[r²SCAN+rVV10] film of CuAl(001) (C2/m) on RbGeI3(100) (Pm-3m), coincidence cell 3 (remark: this method failed a lab check: work of separation): work of separation = 1.03 J/m^2
[r²SCAN+rVV10] P63/mmc Mg(10-10) on P-3m1 La2O2Se(01-11): shortest nearest-neighbour distance across the interface = 2.02 Å, dipole-induced potential shift at the interface = 0.958 eV
[r²SCAN+rVV10] film of Cu(111) (Fm-3m) on Cu2GeSe3(010) (Cc): shortest nearest-neighbour distance across the interface = 2.32 Å, dipole-induced potential shift at the interface = 0.0277 eV
[r²SCAN+rVV10 with HSE06 band edges] Nb(111) (Im-3m)/Pr2O2Se(0001) (P-3m1) Schottky contact (remark: this method failed a lab check: a barrier's change between two metals on one substrate; 4f levels left out): φBn = 0.807 eV, φBp = 2.20 eV
[DFT-HSE06] zinc-blende GaP (F-43m): calculated Eg (direct) = 2.87 eV, calculated E_gap with SO coupling = 2.22 eV; vs experiment: smallest direct gap 2.78 eV (298 K, at zone centre), band gap 2.2 eV (surface-barrier photoresponse)
[r²SCAN+rVV10 with HSE06 band edges] CdO(100) (Fm-3m) on top of SrTiO3(100) (Pm-3m): barrier height for holes going from CdO to SrTiO3 = 0.00128 eV, barrier height for electrons going from SrTiO3 to CdO = -2.46 eV
[r²SCAN+rVV10 with HSE06 band edges] PbF2(110) (Fm-3m) on top of Sr3GeO(100) (Pnma): barrier height for holes going from PbF2 to Sr3GeO = -4.52 eV, barrier height for electrons going from Sr3GeO to PbF2 = 0.251 eV
[DFT-HSE06] SrMg5Sb4 (P-3m1): calculated Eg (direct) = 1.81 eV
[r²SCAN+rVV10] R-3m Ba3V2O8(0001) on Pm-3m BaSnO3(100): work of separation = 0.887 J/m^2, shortest nearest-neighbour distance across the interface = 2.13 Å, dipole-induced potential shift at the interface = -2.44 eV
[DFT-r2SCAN] Re3Ge7 (Cmcm): E_f = 0.0 eV per atom
[r²SCAN+rVV10] film of BeSe(110) (F-43m) on CdP2(110) (Pna21), coincidence cell 2: work of separation = 0.501 J/m^2, shortest nearest-neighbour distance across the interface = 2.15 Å, dipole-induced potential shift at the interface = 0.308 eV
[r²SCAN+rVV10] film of Co2FeAl(111) (Fm-3m) on Ag3PSe4(010) (Pmn21) (remark: this method failed a lab check: work of separation): work of separation = 2.47 J/m^2
[r²SCAN+rVV10] film of TiB(001) (Pnma) on Cu(110) (Fm-3m), coincidence cell 4: work of separation = 3.96 J/m^2, shortest nearest-neighbour distance across the interface = 2.04 Å, Φ(TiB) − Φ(Cu) = -0.640 eV
[r²SCAN+rVV10] film of ScNiSb(110) (F-43m) on Ca2PI(10-14) (R-3m): work of separation = 0.878 J/m^2, shortest nearest-neighbour distance across the interface = 2.63 Å, dipole-induced potential shift at the interface = 1.09 eV
[HSE06 + SOC] GaN/In0.25Ga0.75N on In0.25Ga0.75N(10−10): barrier height for electrons going from GaN to In0.25Ga0.75N = -0.439 eV, calculated band gap of GaN = 2.73 eV, calculated band gap of In0.25Ga0.75N = 2.27 eV
[r²SCAN+rVV10] film of TiO(201) (C2/m) on Cd(0001) (P63/mmc): work of separation = 1.53 J/m^2, shortest nearest-neighbour distance across the interface = 2.82 Å, Φ(TiO) − Φ(Cd) = -1.15 eV